{"compound": "triclinic Ba2Nb3O12V", "space_group": "P1", "method": "DFT (r2SCAN)", "theoretical density [g/cm^3]": 5.39, "decomposition energy ΔE_d (compound minus competing phases) [meV/atom]": 19, "cohesive energy E_c [eV atom⁻¹]": 6.49}
{"compound": "tetragonal AlNaS4Si", "space_group": "I-4", "method": "DFT (r2SCAN)", "average volume per atom [Å³/atom]": 22.7}
{"compound": "orthorhombic Cl12Li4MnZr2", "space_group": "Cmmm", "method": "r2SCAN+rVV10", "formation enthalpy [eV atom⁻¹]": -2.05}
{"compound": "orthorhombic BrF5 (bromine pentafluoride)", "space_group": "Cmc2_1", "method": "r2SCAN+rVV10", "formation enthalpy [eV atom⁻¹]": -1.03}
{"compound": "K2ZnGaH2", "space_group": "R3m", "method": "DFT (r2SCAN)", "formation enthalpy [eV atom⁻¹]": -0.16}
{"compound": "tetragonal Al2CaCu2", "space_group": "I4/mmm", "method": "r2SCAN, for the best-conducting or the mean polarisation", "energy of the lowest-lying plasmon mode for the most conducting or the mean polarization [eV]": 13.13}
{"compound": "hexagonal As4Rh6Sr", "space_group": "P-6m2", "method": "DFT (r2SCAN)", "calculated band gap [eV]": 0.00}
{"compound": "orthorhombic BaPb2S3", "space_group": "Immm", "method": "r2SCAN+rVV10", "average volume per atom [Å³/atom]": 28.3}
{"compound": "Zn2VN3", "space_group": "Cmc21", "method": "DFT (r2SCAN)", "theoretical density [g/cm^3]": 5.40, "decomposition energy ΔE_d (compound minus competing phases) [meV/atom]": -125, "cohesive energy E_c [eV atom⁻¹]": 4.26}
{"compound": "hexagonal AuIn", "space_group": "P6_3/mmc", "method": "DFT (r2SCAN)", "formation enthalpy [eV atom⁻¹]": -0.28, "lab value": "AuIn (phase not stated): formation enthalpy = -10.8 kcal/mol, or -0.234 eV/atom (298.15 K)"}
{"compound": "rhombohedral Al2C3N2Si3", "space_group": "R3m", "method": "DFT (r2SCAN)", "average volume per atom [Å³/atom]": 10.4}
{"compound": "CaFe2P2", "space_group": "I4/mmm", "method": "DFT (PBEsol)", "formation enthalpy [eV atom⁻¹]": -0.95}
{"compound": "tetragonal Cs2InSe2Te2", "space_group": "P-4m2", "method": "r2SCAN+rVV10", "spectral width of the transparent region above the lowest plasmon frequency [eV]": 0.86, "photon-energy span of the hyperbolic band [eV]": 2.07, "chroma": 51, "L*": 70, "a*": 1, "b* color value (+ yellow, − blue)": 51}
{"compound": "monoclinic KO2RbSn", "space_group": "P2_1/m", "method": "DFT (r2SCAN)", "total magnetic moment per atom [μB/atom]": 0.00}
{"compound": "rhombohedral RbSbTe2", "space_group": "R-3m", "method": "derived from perturbation theory for the dielectric response (r2SCAN)", "greatest of the three principal refractive indices": 3.78, "mean Born effective charge Z* of antimony [e]": 5.28}
{"compound": "monoclinic Sr2B2O5 (strontium pyroborate)", "space_group": "C2/c", "method": "DFT (r2SCAN)", "theoretical density [g/cm^3]": 4.80, "cohesive energy E_c [eV atom⁻¹]": 6.17}
{"compound": "orthorhombic IrSc3", "space_group": "Pnma", "method": "DFT (r2SCAN)", "total magnetic moment per atom [μB/atom]": 0.00}
{"compound": "monoclinic Ca2GeO6Ti", "space_group": "P2_1/c", "method": "DFT (r2SCAN)", "low-frequency dielectric constant": 42.1}
{"compound": "LiV3Os4", "space_group": "Im-3m", "method": "DFT (r2SCAN)", "average volume per atom [Å³/atom]": 13.2}
{"compound": "tetragonal HgLi2Sn", "space_group": "P4/mmm", "method": "DFT (LDA)", "calculated band gap [eV]": 0.00}
{"compound": "Sr3In", "space_group": "Fm-3m", "method": "r2SCAN, from the optical spectrum", "intraband plasma energy ħω_p [eV]": 2.81}
{"compound": "Ir2Pt7B", "space_group": "R3m", "method": "time-dependent LDA", "energy of the dominant peak in the electron energy-loss spectrum from time-dependent DFT [eV]": 32.8}
{"compound": "hexagonal Au4RbSr", "space_group": "P6/mmm", "method": "DFT (r2SCAN)", "calculated band gap [eV]": 0.00}
{"compound": "monoclinic Ge2Li11Si2", "space_group": "C2/m", "method": "r2SCAN, from the Fermi surface", "⟨ħω_p⟩ [eV]": 3.02}
{"compound": "ZnBe4S5", "space_group": "P21", "method": "hybrid DFT (HSE06)", "total magnetic moment per atom [μB/atom]": 0.00}
{"compound": "LuNbC2", "space_group": "R-3m", "method": "a learned potential, at 300 K with vibrations, on a structure that the potential relaxed and DFT didn't", "mean atomic volume at room temperature from a machine-learned force field with lattice vibrations [Å³/atom]": 12.57}
{"compound": "hexagonal AgAsCa", "space_group": "P-62m", "method": "DFT (r2SCAN)", "average volume per atom [Å³/atom]": 21.4, "lab value": "volume = 21.32 Å³/atom (diffraction)"}
{"compound": "monoclinic O6SeSr2Te", "space_group": "P2_1/m", "method": "DFT (r2SCAN)", "theoretical density [g/cm^3]": 4.94, "decomposition energy ΔE_d (compound minus competing phases) [meV/atom]": 27, "cohesive energy E_c [eV atom⁻¹]": 4.60}
{"compound": "LiMgPtIn", "space_group": "F-43m", "method": "DFT (r2SCAN)", "average volume per atom [Å³/atom]": 16.8}
{"compound": "tetragonal CaGe3Ir", "space_group": "I4mm", "method": "DFT (r2SCAN)", "formation enthalpy [eV atom⁻¹]": -0.54}
{"compound": "tetragonal BaCd4Mg2", "space_group": "I4/mmm", "method": "r2SCAN+rVV10", "formation enthalpy [eV atom⁻¹]": -0.25}
{"compound": "orthorhombic Ba3Cl10Pb2", "space_group": "Pnma", "method": "r2SCAN+rVV10", "total magnetic moment per atom [μB/atom]": 0.00}